DFT results

Task: estimate the PBE+D3(BJ) result for cubic LiMg2Zn intermetallic (Fm-3m).
Answer: density of states N(E) averaged over approximately E_F ± 0.2 eV 0.248 states/eV per atom and Fermi velocity averaged over the Fermi surface 10.98 10⁵ m/s

Q: What does r2SCAN+rVV10 give for monoclinic ordered NiGe0.25Si0.75 (Pm) (uniaxial strain ∥ [001]: +1.5%)?
A: The density of states N(E) averaged over approximately E_F ± 0.2 eV is 0.266 states/eV per atom.

Task: estimate the DFT-PBEsol result for orthorhombic ordered Hf0.75Ti0.25C (Cmmm) ([010]–[100] shear strain: +4.5%).
Answer: density of states N(E) averaged over approximately E_F ± 0.2 eV 0.146 states/eV per atom

Q: What does DFT-PBEsol give for trigonal CoAg2Al3 intermetallic (P3m1)?
A: The density of states N(E) averaged over approximately E_F ± 0.2 eV is 0.533 states/eV per atom, the spin polarization near the Fermi level is -16.68 % and the largest on-site spin moment is 0.520 μB.

Q: What does DFT (LDA) give for tetragonal Li2VSe2 (lithium vanadium selenide) (P-4m2)?
A: The density of states N(E) averaged over approximately E_F ± 0.2 eV is 0.536 states/eV per atom, the spin polarization near the Fermi level is 79.09 % and the largest on-site spin moment is 2.322 μB.

Q: What does DFT (LDA) give for trigonal TaWS2Se2 (P3m1) (pressure: 1.5 GPa)?
A: The density of states N(E) averaged over approximately E_F ± 0.2 eV is 0.439 states/eV per atom.

Task: estimate the DFT-PBEsol result for L21 Ni2ZnGe (pressure: 1.5 GPa).
Answer: density of states N(E) averaged over approximately E_F ± 0.2 eV 0.464 states/eV per atom and Fermi velocity averaged over the Fermi surface 6.510 10⁵ m/s

Task: estimate the DFT-PBEsol result for rhombohedral Li2Br3 (lithium bromide) (R-3c).
Answer: density of states N(E) averaged over approximately E_F ± 0.2 eV 1.031 states/eV per atom

Task: estimate the DFT-PBE result for orthorhombic Ag3Cu3Sn2 intermetallic (Pmm2) (-2% equibiaxial strain in (001)).
Answer: density of states N(E) averaged over approximately E_F ± 0.2 eV 0.270 states/eV per atom

Q: What does DFT (LDA) give for trigonal NiAgIn intermetallic (P3m1) (lattice parameters set to NiCuIn values)?
A: The density of states N(E) averaged over approximately E_F ± 0.2 eV is 0.398 states/eV per atom.

Task: estimate the WC result for monoclinic LuYNi4Si4 (lutetium yttrium nickel silicide) (C2/m) (+0.75% equibiaxial strain in (001)).
Answer: density of states N(E) averaged over approximately E_F ± 0.2 eV 0.617 states/eV per atom

Task: estimate the DFT (LDA) result for trigonal Ti2VS4Se2 (P3m1) (-3% equibiaxial strain in (0001)).
Answer: density of states N(E) averaged over approximately E_F ± 0.2 eV 0.514 states/eV per atom and largest on-site spin moment 0.001 μB

Task: estimate the PBE+D3(BJ) result for trigonal TiSSe (P3m1).
Answer: density of states N(E) averaged over approximately E_F ± 0.2 eV 0.290 states/eV per atom

Q: What does LDA (VWN) give for SnMoSe4 (P-6m2) (on the lattice of SnMoS4)?
A: The density of states N(E) averaged over approximately E_F ± 0.2 eV is 0.405 states/eV per atom.

Task: estimate the DFT-PBE result for trigonal CuGe2SnO5 (P3m1).
Answer: density of states N(E) averaged over approximately E_F ± 0.2 eV 0.248 states/eV per atom

Q: What does WC give for TaTiN2 (Imm2)?
A: The density of states N(E) averaged over approximately E_F ± 0.2 eV is 0.668 states/eV per atom and the Fermi velocity averaged over the Fermi surface is 2.464 10⁵ m/s.

Task: estimate the DFT-r2SCAN result for a sheet of ordered Hf0.5Ti0.5Te2.
Answer: density of states N(E) averaged over approximately E_F ± 0.2 eV 0.333 states/eV per atom and average in-plane Young's modulus Y_2D 47.52 N/m

Task: estimate the DFT-PBEsol result for rhombohedral ZrTaNb2N4 (zirconium tantalum niobium nitride) (R-3m).
Answer: density of states N(E) averaged over approximately E_F ± 0.2 eV 0.394 states/eV per atom

Task: estimate the DFT-PBE result for orthorhombic ZrTi2VSi4 (zirconium titanium vanadium silicide) (Pmmm) ([100]–[010] shear strain: +1.5%).
Answer: density of states N(E) averaged over approximately E_F ± 0.2 eV 0.563 states/eV per atom

Q: What does DFT-PBEsol give for monoclinic TiPdSi2 (titanium palladium silicide) (P2_1/m) (pressure: 9 GPa)?
A: The density of states N(E) averaged over approximately E_F ± 0.2 eV is 0.324 states/eV per atom.

Task: estimate the WC result for rhombohedral Ba2N (barium nitride) (R-3m).
Answer: density of states N(E) averaged over approximately E_F ± 0.2 eV 0.668 states/eV per atom and Fermi velocity averaged over the Fermi surface 2.806 10⁵ m/s

Q: What does DFT-r2SCAN give for Sc2AlAs3 (P-6m2)?
A: The density of states N(E) averaged over approximately E_F ± 0.2 eV is 0.164 states/eV per atom.

Q: What does DFT-PBEsol give for Co5Ag2Cu (P3m1) (-2.25% biaxial strain in the (0001) plane, other dimensions held)?
A: The density of states N(E) averaged over approximately E_F ± 0.2 eV is 0.797 states/eV per atom, the spin polarization near the Fermi level is -59.13 %, the largest on-site spin moment is 1.607 μB, the strain-induced change in total energy is 19.90 meV atom⁻¹ and the average in-plane normal stress (+ tensile, − compressive) is -12.28 GPa.

Q: What does vdW-DF-cx give for hexagonal InP (indium phosphide) (P-6m2)?
A: The density of states N(E) averaged over approximately E_F ± 0.2 eV is 0.499 states/eV per atom, the Fermi velocity averaged over the Fermi surface is 8.385 10⁵ m/s, the G_VRH is 22.91 GPa, the polycrystalline Young's modulus (Hill) is 61.43 GPa and the energy relative to wurtzite is 329.8 meV atom⁻¹.
Experimentally, InP (F-43m) has a shear modulus of 34.3 GPa (isotropic average of measured elastic constants) and a Young's modulus of 89 GPa.

Q: What does DFT-PBE give for tetragonal MnCuCd2 intermetallic (P4/mmm)?
A: The density of states N(E) averaged over approximately E_F ± 0.2 eV is 0.629 states/eV per atom, the spin polarization near the Fermi level is -49.05 % and the largest on-site spin moment is 3.660 μB.

Q: What does DFT-PBE give for orthorhombic Ta2Nb3C2N3 (Amm2)?
A: The density of states N(E) averaged over approximately E_F ± 0.2 eV is 0.501 states/eV per atom.

Q: What does vdW-DF-cx give for trigonal NbMoSe2Te2 (P3m1)?
A: The density of states N(E) averaged over approximately E_F ± 0.2 eV is 0.576 states/eV per atom.

Task: estimate the revTPSS result for tetragonal MnFePtNi intermetallic (P4mm) (-1.6% equibiaxial strain in (110)).
Answer: density of states N(E) averaged over approximately E_F ± 0.2 eV 0.656 states/eV per atom, Fermi velocity averaged over the Fermi surface 3.959 10⁵ m/s, spin polarization near the Fermi level -43.89 % and largest on-site spin moment 3.517 μB

Q: What does DFT-PBE give for Mn (Im-3m) (remark: not the ground state)?
A: The density of states N(E) averaged over approximately E_F ± 0.2 eV is 2.029 states/eV per atom, the Fermi velocity averaged over the Fermi surface is 2.640 10⁵ m/s, the spin polarization near the Fermi level is 51.38 % and the largest on-site spin moment is 0.794 μB.
In the lab, Mn (I-43m) shows an ordered moment of 1.7 μB (for Mn).

Task: estimate the DFT-PBE result for trigonal Zn2Mn2SeTe3 (P3m1).
Answer: density of states N(E) averaged over approximately E_F ± 0.2 eV 0.375 states/eV per atom, spin polarization near the Fermi level -5.04 % and largest on-site spin moment 4.200 μB

Task: estimate the PBE+D3 result for rhombohedral Pb3ZnTe4 (lead zinc telluride) (R-3m) (pressure: 6 GPa) (remark: doubtful).
Answer: density of states N(E) averaged over approximately E_F ± 0.2 eV 0.092 states/eV per atom

Q: What does optB88-vdW give for trigonal WHfSSe3 (P3m1) (lattice parameters set to WMoSSe3 values)?
A: The density of states N(E) averaged over approximately E_F ± 0.2 eV is 0.222 states/eV per atom.